Simulation summary

crystal	space group	case	theory	remark	result	observed
antiperovskite Ca3AuN	-	-	optB86b-vdW	without LO-TO splitting	top optical phonon 335 cm⁻¹	-
Mg2Zn3STe4	R3m, no. 160	-	CAM-B3LYP	-	calculated smallest direct gap 4.596 eV	-
NbHfTaC3	Imm2, no. 44	-	r²SCAN+SOC	-	energy of formation -0.88 eV per atom	-
Rb3BrI2	P-3m1, no. 164	-	DFT (PBEsol)	-	energy of formation -1.71 eV per atom	-
BiNbO4	C2/c, no. 15	+2% biaxial strain in the (001) plane	MACE-MPA-0 (machine-learned potential)	-	volume 13.8 Å³ per atom	unstrained BiNbO4 (P-1): volume = 13.55 Å³/atom (diffraction)
Au2CuAl	Cmmm, no. 65	-	r2SCAN meta-GGA	-	density of states within about 0.2 eV of the Fermi level 0.255 states/eV per atom; mean Fermi velocity 11.69 10⁵ m/s; Drude plasma energy (mean over directions) 8.228 eV; resistivity times mean free path, ρλ (mean over directions) 9.090 10⁻¹⁶ Ω m²	-
Mo4B2SnGe	P-6m2, no. 187	-	DFT (PBEsol)	-	lowest optical phonon at the zone centre (negative if imaginary) 91.24 cm⁻¹; resistivity from phonons at 300 K (in the basal plane) 22.37 μΩ cm; resistivity from phonons at 300 K (along c) 56.57 μΩ cm; electron-phonon coupling constant λ 0.453; electrons' mean free path at 300 K 5.287 nm	-
ZrVRu2	Fm-3m, no. 225	-	HSE06 hybrid DFT	-	density of states within about 0.2 eV of the Fermi level 0.550 states/eV per atom; mean Fermi velocity 4.245 10⁵ m/s; shear modulus (Hill average) 83.03 GPa; Young's modulus (Hill average) 222.6 GPa; elastic constant C11 384.2 GPa; elastic constant C12 157.1 GPa	-
half-Heusler LiZnP	-	-	DD-r²SCANH	-	calculated smallest direct gap 2.737 eV	-
In5Al2P7	R3m	-	DFT-LDA	doubtful: it includes the strain energy of another functional's geometry	energy of formation -0.29 eV per atom	-
LaScSe2	R3m	-	PET-MAD-S 1.6 (machine-learned potential)	-	energy of formation -1.98 eV per atom	-
Rh3PtGa2	P2/m, no. 10	+2% biaxial strain in the (001) plane	HSE06 hybrid DFT	-	density of states within about 0.2 eV of the Fermi level 0.496 states/eV per atom; energy relative to the unstrained cell 12.42 meV/atom; mean in-plane stress, positive in tension 6.543 GPa	-
MgCdF4	I41md	-	PET-MAD-S 1.6 (machine-learned potential)	-	energy of formation -3.14 eV per atom	-
Ba2AuP	R-3m, no. 166	-	r2SCAN meta-GGA	-	volume 36.7 Å³ per atom	-
Rb2CaPbO4	P2/m, no. 10	-	DFT (PBEsol)	-	mean electron mass 0.32 electron masses	-
CaO4Br2	Ccce	on the lattice of SrO4Br2	PBEsol+D3(BJ)	doubtful: it relaxed to a cell whose proportions differ from the given one's by over 8%	lowest optical phonon at the zone centre (negative if imaginary) 71.39 cm⁻¹	-
Li3AgSr4As4	I-42m, no. 121	-	SOGGA	-	transverse speed of sound in a polycrystal 2.594 km/s; elastic Debye temperature 301.3 K	-
Pt5Ag3	Cmmm, no. 65	-	AM05	doubtful: it includes the strain energy of another functional's geometry	energy of formation 0.06 eV per atom	-
Zr2Ti2CN	Cmmm, no. 65	-	DFT (PBEsol)	-	volume 14.2 Å³ per atom	-
Pd5Si	R32	-	DFT (PBEsol)	-	density of states within about 0.2 eV of the Fermi level 0.686 states/eV per atom	-
TiHf3Mo2C3	P3m1	on the lattice of TiNb3Mo2C3	revTPSS	-	calculated band gap 0.00 eV	-
CuRh2Al	Fm-3m	-	DFT (PBEsol)	-	lowest optical phonon at the zone centre (negative if imaginary) 182.0 cm⁻¹	-
Ti2Ta4CN5	P3m1	-	PET-OMat-S (machine-learned potential)	-	shear modulus (Hill average) 174.3 GPa; Young's modulus (Hill average) 436.1 GPa; elastic constant C11 546.8 GPa; elastic constant C12 155.9 GPa; elastic constant C13 131.0 GPa; elastic constant C33 708.7 GPa	-
CuPd2In	Fm-3m	-	DFT-LDA	-	volume 14.5 Å³ per atom	-